DFT results

| compound | symmetry | case | theory | result | lab value |
|---|---|---|---|---|---|
| Bi-IV | Cmce, orthorhombic | - | DFT-PBE | lattice constant a 11.56 Å; lattice constant b 6.803 Å; lattice constant c 6.633 Å; density 10.64 g/cm³; mean distance to the nearest neighbour 3.323 Å; shortest distance from Bi to its first shell of neighbours 3.297 Å | Bi (Cmce): a = 4.53, c = 4.87 Å (film, 1 layer, 295 K, STM, on the paper's own axes); Bi (native bismuth, R-3m): density = 9.8 g/cm³ |
| Mg2CdZnTe4 | Pm, monoclinic | 46% unlike-species pairs, Pm ordering | DFT-PBE | lattice constant a 7.477 Å; lattice constant b 4.550 Å; lattice constant c 7.910 Å; density 4.546 g/cm³; mean distance to the nearest neighbour 2.756 Å | - |
| SnSSe | C2/m, monoclinic | uniaxial [010] strain of -2% | PBE+D3(BJ) | lattice constant a 13.52 Å; lattice constant b 3.677 Å; lattice constant c 6.508 Å; density 5.326 g/cm³; mean distance to the nearest neighbour 2.625 Å; shortest distance from Se to its first shell of neighbours 2.687 Å | - |
| matlockite-type BaFCl | P4/nmm | - | DFT (r2SCAN) | lattice constant a 4.400 Å; lattice constant c 7.229 Å; density 4.551 g/cm³; mean distance to the nearest neighbour 2.839 Å; shortest distance from Cl to its first shell of neighbours 3.219 Å; longest distance from Cl to its first shell of neighbours 3.356 Å | a = 4.38, c = 7.23 Å (E01 type, X-ray diffraction), density = 4.51 g/cm³ (tetragonal, 291 K) |
| TaNbWC3 | P3m1 | - | DFT (r2SCAN) | lattice constant a 3.137 Å; lattice constant c 7.691 Å; density 12.51 g/cm³; mean distance to the nearest neighbour 2.206 Å; shortest distance from Ta to its first shell of neighbours 2.213 Å; longest distance from Ta to its first shell of neighbours 2.232 Å | - |
| BiMnCrO6 | P42nm, tetragonal | - | PBE+U | lattice constant a 4.697 Å; lattice constant c 9.382 Å | - |
| CaHfAs2 | R-3m, rhombohedral | (0001)-plane biaxial strain: +0.5% | DFT-PBEsol | lattice constant a 3.907 Å; lattice constant c 20.09 Å; density 6.912 g/cm³; mean distance to the nearest neighbour 2.762 Å; shortest distance from Ca to its first shell of neighbours 2.911 Å; longest distance from Ca to its first shell of neighbours 2.911 Å | - |
| ThRu2Ge2 | I4/mmm, tetragonal | uniaxial [110] strain of -0.8% | DFT (r2SCAN) | lattice constant a 4.273 Å; lattice constant c 9.948 Å; density 10.60 g/cm³; mean distance to the nearest neighbour 2.608 Å; shortest distance from Ge to its first shell of neighbours 2.441 Å; longest distance from Ge to its first shell of neighbours 2.613 Å | - |
| Ti2W2AlC3 | P3m1, trigonal | (0001)-plane biaxial strain: +0.5% | DFT (r2SCAN) | lattice constant a 3.063 Å; lattice constant c 23.64 Å; density 9.104 g/cm³; mean distance to the nearest neighbour 2.215 Å; shortest distance from Al to its first shell of neighbours 2.779 Å; longest distance from Al to its first shell of neighbours 3.063 Å | - |
| Ge4SSe2Te | Pm, monoclinic | uniaxial [010] strain of +4.5% | rev-vdW-DF2 | lattice constant a 4.280 Å; lattice constant b 4.095 Å; lattice constant c 11.12 Å; density 5.183 g/cm³; mean distance to the nearest neighbour 2.564 Å; shortest distance from Ge to its first shell of neighbours 2.412 Å | - |
| Mn3Fe3Sn2 | P-6m2, hexagonal | (0001)-plane biaxial strain: -1.5% | DFT-PBE | lattice constant a 5.396 Å; lattice constant c 4.313 Å; density 8.701 g/cm³; mean distance to the nearest neighbour 2.515 Å; shortest distance from Sn to its first shell of neighbours 2.701 Å; longest distance from Sn to its first shell of neighbours 2.752 Å | - |
| Cd6S2SeTe3 | Cm, monoclinic | (001)-plane biaxial strain: -1% | DFT (LDA) | lattice constant a 15.92 Å; lattice constant b 4.298 Å; lattice constant c 10.42 Å; density 5.803 g/cm³; mean distance to the nearest neighbour 2.588 Å; shortest distance from S to its first shell of neighbours 2.496 Å | - |